Calculated properties

* GeTe2 in P-3m1, on the lattice of PtTe2: r2SCAN computed electronic band gap 0.00 eV [expt.: GeTe2 (phase not stated): optical gap = 0.81 eV (film, annealed at 120 °C, partly crystallised, Tauc plot)]
* calcium iridium zinc carbide Ca2IrZnC in P4/mmm, tetragonal: PBEsol bulk modulus 82 GPa
* SnSi4C5 in P3m1: HSE06 computed electronic band gap 1.40 eV
* monoclinic HfO2, biaxial ε∥ = +1%, (010) plane: PET-OMat-S (machine-learned potential) atomic volume 11.8 Å³/atom [expt.: unstrained HfO2 (P21/c): volume = 11.53 Å³/atom (diffraction)]
* ordered K1.5Na1.5H2F in Cm, monoclinic: PBEsol harmonic mean of the directional hole effective masses 4.845 m_e, GH 14.08 GPa, VRH-averaged elastic modulus E 34.11 GPa, frequency of the highest optical mode at Γ in the computed cell 881.7 cm^-1, enthalpy of mixing ΔH_mix from the P-3m1 end members K3H2F and Na3H2F 42.73 meV per atom, ν_VRH 0.211
* magnesium telluride MgTe in F-43m, cubic, biaxial ε∥ = -1%, (111) plane: HSE06 computed minimum vertical band gap 3.268 eV [expt.: unstrained MgTe (F-43m): band gap = 3.6 eV]
* LiSr2NTe in P4/mmm: HSE06 computed electronic band gap 0.98 eV
* V2AgGa intermetallic in P4/mmm, tetragonal: HSE06 (remark: doubtful: it includes the strain energy of another functional's geometry) formation energy per atom 0.06 eV per atom
* Hf3Ru2Co intermetallic in P4/mmm, tetragonal: SOGGA atomic volume 15.9 Å³/atom
* strontium gold bismuth oxide Sr2AuBiO6 in C2/m, monoclinic, ε_biax = +1.6% in the (010) plane, all other strains zero: PBEsol low-frequency dielectric constant 19.0
* As2 B1 K3 in C2/c, monoclinic: r²SCAN+D3(BJ)-ATM average high-frequency dielectric constant 4.335, orientationally averaged refractive index in the long-wavelength limit 2.082
* Cd1 Cu2 Ge1 S3 Te1 in Cm, monoclinic: HSE06 computed electronic band gap 1.23 eV
* Nb2AsP in Pc, +5.4% shear strain between [100] and [010]: PET-OMat-S+D3(BJ) (machine-learned potential) minimum optical phonon frequency ω_min at the Γ point (imaginary modes negative) 130.7 cm^-1
* Sr2SbBr in P4/mmm: PBEsol computed electronic band gap 0.00 eV
* NbSn2 intermetallic in I4/mmm, tetragonal: PET-OMAD-S (machine-learned potential) formation energy per atom -0.15 eV per atom
* MgTiRhGa intermetallic in F-43m, cubic: MS1 electron effective mass m* 1.57 m_e